- titanite-type AlCaFO₄Si: r²SCAN0 formation energy -3.51 eV per atom [measured: formation enthalpy = -2728 kJ/mol (298.15 K, thermodynamic retrieval using the calorimetric entropy)]
- Ca3In4O9 (Cmm2): Meep, on r²SCAN with the gap of HSE06 wire-grid extinction ratio at 193 nm 10.2 dB, wire-grid transmittance at 193 nm 52 %
- HgOZr₃ (No. 221): GGA-PBEsol volume 17.3 Å³ per atom
- ordered Cd₀.₂Zn₀.₈Te (No. 82), temperature: 300: Boltzmann equation in the hybrid HSE06 mean lattice thermal conductivity in HSE06 at 300 K 8.59 W/(m K), lattice thermal conductivity in its worst direction at 300 K by the Boltzmann equation in HSE06 8.38 W/(m K), ratio of the best direction's lattice thermal conductivity to the worst's at 300 K by the Boltzmann equation in HSE06 1.04, mean width of the phonons, as a share of their frequency, at 300 K by the Boltzmann equation in HSE06 1.04 %, share of the lattice thermal conductivity that is tunnelling between modes at 300 K by the Boltzmann equation in HSE06 1.28 %
- ZrRhCu2 (I4/mmm): r²SCAN+rVV10 volume 14.3 Å³ per atom
- As₂OSrTi₂ (001) surface (No. 123): r²SCAN surface energy 0.57 J/m²
- ScTe₄ (No. 124): the bands' velocities (r²SCAN, with PBEsol's spin-orbit correction) plasma energy in r2SCAN, with any correction for spin-orbit coupling 2.87 eV
- In₅Se₈ (No. 111): r²SCAN+rVV10 density 5.21 g/cm³, energy above competing phases 76 meV/atom, cohesive energy 3.25 eV/atom, states at Fermi level 0.20 per eV per atom